Compound; Space group; Case; Functional; Remark; Result; observed
monoclinic AlNi; C2/m; -; MS-B86bl; -; density of states within about 0.2 eV of the Fermi energy 0.382 states/eV per atom; -
tetragonal Fr2NiH4; I4/mmm; on the lattice of Fr2PtH4; r²SCAN; -; "c33 23.23 GPa; c44 4.55 GPa; Poisson's ratio ν_H in the Hill approximation 0.300; isotropic aggregate V_P 1.856 km s⁻¹; transverse sound velocity v_t of the polycrystalline aggregate 0.992 km s⁻¹; Debye temperature from elastic constants 112.0 K"; -
cubic AgCu7; Fm-3m; -; HSEsol; -; computed band-gap energy 0.00 eV; -
monoclinic C5H5NO3S; P2_1/c; -; r2SCAN+D3(BJ); -; longest C–neighbour distance in the first coordination sphere 1.388 Å; -
AgCrTe2; Cm; -; MACE-MPA-0 (machine-learned potential); not the ground state; atomic volume 26.8 Å³ per atom; -
hexagonal SiGe; P-6m2; +0.75% biaxial strain in the (10-10) plane; Tersoff (force field); -; atomic volume 21.5 Å³ per atom; -
Cs4K2SbP; P-6m2; -; PET-MAD-S 1.6 (machine-learned potential); -; "c44 6.42 GPa; Poisson's ratio ν_H in the Hill approximation 0.278; isotropic aggregate V_P 2.430 km s⁻¹; transverse sound velocity v_t of the polycrystalline aggregate 1.348 km s⁻¹; Debye temperature from elastic constants 124.2 K"; -
tetragonal AuCu2Ag; I-4m2; -; HSE; -; lowest optical-branch frequency at the BZ center (negative for an imaginary mode) 106.0 cm⁻¹; -
rhombohedral NaLaIn2Cl6; R3; -; AM05; doubtful; reciprocal of the direction-averaged inverse hole effective mass 4.891 mₑ; -
orthorhombic In6NSb5; Pmm2; -; r²SCAN; -; "crystal density 5.827 g/cc; average nearest-neighbor distance 2.611 Å; a-axis lattice constant 4.452 Å; unit cell dimension b 13.58 Å; lattice constant c 6.185 Å; average N-site bond length (4 nearest neighbors) 2.325 Å"; -
monoclinic MoTe2 (molybdenum ditelluride); C2/m; -; RPA@r2SCAN; -; formation energy from the elements -0.31 eV/atom; MoTe2 (P21/m): formation enthalpy = -84 kJ/mol, or -0.2902 eV/atom (powder, 298.15 K, quoted from O'Hare and Hope)
monoclinic Ca2NbN3; C2/c; -3% biaxial strain in the (010) plane, other dimensions held; HSE; -; computed band-gap energy 3.13 eV; -